1. alpha-BIBO in #5: PBE+D3 ε_inf 3.52; vs measured: electronic permittivity 2.9 (monoclinic, single crystal, along b, 300 K, polarized IR reflectivity)
2. Mg3(BO3)2 in Pnnm, on the r2SCAN+rVV10 structure: r²SCAN ε_inf 2.75
3. diamond (carbon), geometry optimized with r2SCAN: HSE (remark: on the structure from r²SCAN) ε_inf 5.59; vs measured: electronic permittivity 5.7 (diamond, from n squared)
4. rock-salt strontium monoselenide: BLYP ε_inf 4.92; vs measured: electronic permittivity 4.9 (rock-salt)
5. cubic plumbous fluoride: revPBE+D3 ε_inf 3.25; vs measured: electronic permittivity 2.9 (fluorite, approximate value)
6. rutile SnO2 in P42/mnm: r²SCAN0 ε_inf 3.65; vs measured: electronic permittivity 3.92 (rutile, low temperature)
7. spinel cadmium thiochromite in #227: PBE+U ε_inf 9.05; vs measured: electronic permittivity 7 (normal cubic spinel, single crystal, 300 K, far-infrared reflectivity fit)
8. CaC2-type barium dioxide: BLYP ε_inf 3.38